First-principles data

At the r2SCAN level, Mg$_4$Pt$_7$Ga$_6$ (Im$\bar{3}$m) shows a mean atomic volume of 16.1 Å³/atom.

According to r2SCAN, Ca$_2$Rh$_3$O$_8$ (C2/m) has a linear pressure coefficient of E$_g$ of -4.5 meV/GPa, a calculated dE_g/d ln V of 0.60 eV, a calculated rate of change of the minimum vertical gap with the natural logarithm of volume of 0.78 eV, a normalized volume derivative of the magnetic moment, (V/M)(dM/dV) of 0.47 and a K of 134 GPa.

According to r2SCAN, TiSi$_2$O$_6$ (Pbca) has a hole mass along the b-axis of 3.2 mₑ, a hole effective mass along c of 4.8 mₑ and a hole effective mass along the a axis of 9.7 mₑ.

According to r2SCAN, Ag$_6$Au$_2$Se$_3$S (C2) has an electron effective mass m$_e$* at 12° from a of 0.21 mₑ and an electron effective mass perpendicular to that direction of 0.22 mₑ.

According to r²SCAN+rVV10, C$_{10}$H$_{12}$Br$_6$N$_4$O (Fdd2) has an energy above the ground-state hull of 218 meV/atom, an E$_{coh}$ of 4.30 eV atom⁻¹ and a density of 2.52 g/cm^3.

According to r²SCAN+rVV10, I10 Ir1 Tb6 (P-1, #2) has a per-atom electron population of the occupied Tb(5d) states of 2.1, a per-atom electron population of the occupied Ir(5d) states of 7.8, a centre of gravity of the occupied Ir 5d states with respect to the top of the valence band of -2.97 eV, a per-atom electron population of the occupied I(5p) states of 5.3 and a centre of gravity of the occupied I 5p states with respect to the top of the valence band of -4.12 eV.

According to r²SCAN+rVV10, Ba$_4$IrAu (C2/c) has an intraband plasma frequency of 2.10 eV, a Fermi-surface rms average of v$_F$ of 3.73 ×10⁵ m/s, a λ × ρ$_0$ of 43.8 ×10⁻¹⁶ Ω m², a minimum plasma frequency of 1.68 eV, a maximum plasma energy ħω_p of 2.36 eV and a resistivity scaling figure of merit ρλ for the best axis of 35.7 ×10⁻¹⁶ Ω m².

At the r2SCAN level, U2Pd2In (P4/mbm) shows a mean atomic volume of 22.8 Å³/atom.

According to r²SCAN+U, TiV3O9 (Cc) has a V$_{zz}$(Ti) of -0.96 ×10²¹ V/m², an EFG asymmetry parameter η at the Ti site of 0.47, a Ti quadrupolar coupling constant C$_Q$ (absolute value) of 5.73 MHz and a highest nuclear quadrupole resonance frequency of titanium of 1.20 MHz.

At the r²SCAN+rVV10 level, Sr$_2$ScBi$_2$ (Ibam) shows a hole effective mass along the a axis of 1.2 mₑ and a hole effective mass along c of 3.7 mₑ.

At the r2SCAN level, Sc3Zn2Ga3 (Cmcm) shows a Zn–Ga nearest-neighbor distance of 2.45 Å and a Sc–Ga nearest-neighbor distance of 2.85 Å.

According to r²SCAN+rVV10, PtHBr (Ama2) has a conduction-band effective mass along c of 0.68 mₑ, an a-axis electron effective mass of 0.87 mₑ and a conduction-band effective mass along b of 3.1 mₑ.

At the r2SCAN level, aurous sulfide (Cmcm) shows a mean atomic volume of 23.9 Å³/atom. In the lab, Au2S (Pn-3m) shows a volume of 21.09 Å³/atom (diffraction).

At the r²SCAN shifted to the HSE06 gap level, Na6CeO5 (I4mm) shows a photon energy at which the direct absorption coefficient reaches 1 μm⁻¹ of 4.22 eV, a calculated E$_{onset}$ − E$_g$ of 0.14 eV, a photon energy at which the direct absorption coefficient reaches 10 μm⁻¹ of 4.42 eV, an α at 589 nm (direct transitions only) of 0.00 per μm and a photovoltaic efficiency limit of a 0.5 μm film from direct optical transitions of 0.0 %.

According to r2SCAN, Y$_2$MgPd$_4$Ga$_3$ (P$\bar{4}$m2) has a product of resistivity and electron mean free path along the least favourable axis of 17.7 ×10⁻¹⁶ Ω m².

At the r2SCAN level, PtIrO4 (P2/m) shows a C$_{11}$ of 271 GPa, a C$_{12}$ of 155 GPa, a C$_{13}$ of 232 GPa, a C$_{22}$ of 500 GPa, a C$_{23}$ of 185 GPa and a C$_{33}$ of 326 GPa.

According to r2SCAN, Rh2IrCu (P4/mmm) (remark: metallic, and in good metals electrons carry most of the heat) has a Pugh ratio (K/G) of 1.86, a longitudinal speed of sound of 5.57 km s⁻¹, a transverse elastic wave velocity v$_t$ of 3.11 km s⁻¹, a mean sound speed of 3.46 km s⁻¹, a characteristic Debye temperature Θ of 435 K and a minimum lattice thermal conductivity of 1.2 W/m·K.

According to HSE06, Ca$_3$Sn$_2$O$_7$ (Cmc2$_1$) has a calculated minimum direct band gap of 4.49 eV, a calculated band gap including spin-orbit coupling of 4.45 eV and a calculated lowest direct bandgap including spin-orbit interaction of 4.49 eV.

According to r²SCAN+rVV10, CsInThCl$_6$ (P$\bar{3}$1c) has a calculated band-gap energy of 3.91 eV.

According to r²SCAN+rVV10, Ba5SrTe6 (C2/m) has a per-atom electron population of the occupied Ba(5p) states of 6.0, a centre of gravity of the occupied Ba 5p states with respect to the top of the valence band of -12.54 eV, a per-atom electron population of the occupied Te(5s) states of 1.9, a centre of gravity of the occupied Te 5s states with respect to the top of the valence band of -9.35 eV, a per-atom electron population of the occupied Te(5p) states of 5.4 and a centre of gravity of the occupied Te 5p states with respect to the top of the valence band of -1.01 eV.

At the r2SCAN level, Ca2PbHfO6 (P21/c) shows an energy above the ground-state hull of 15 meV/atom, an E$_{coh}$ of 5.83 eV atom⁻¹, a density of 7.10 g/cm^3 and a formation energy per atom including spin-orbit coupling of -2.768 eV atom⁻¹.

At the r²SCAN+U level, Ce$_4$MgTi$_3$O$_{12}$ (P$\bar{1}$) shows a mean atomic volume of 12.3 Å³/atom.

According to r2SCAN, Hf$_4$Pd$_2$In$_5$ (P2/m) has an interband part of Im ε(ω) at a photon energy of 0.5 eV of 70, an interband part of Im ε(ω) at a photon energy of 0.75 eV of 43, an interband part of Im ε(ω) at a photon energy of 1 eV of 34, an interband part of Im ε(ω) at a photon energy of 1.25 eV of 29, an interband part of Im ε(ω) at a photon energy of 1.5 eV of 30 and an interband part of Im ε(ω) at a photon energy of 2 eV of 23.

At the r²SCAN+rVV10 level, Ba$_2$ThBe$_2$As$_4$ (C2/m) shows an energy offset between the first and second valence bands of 0.42 eV.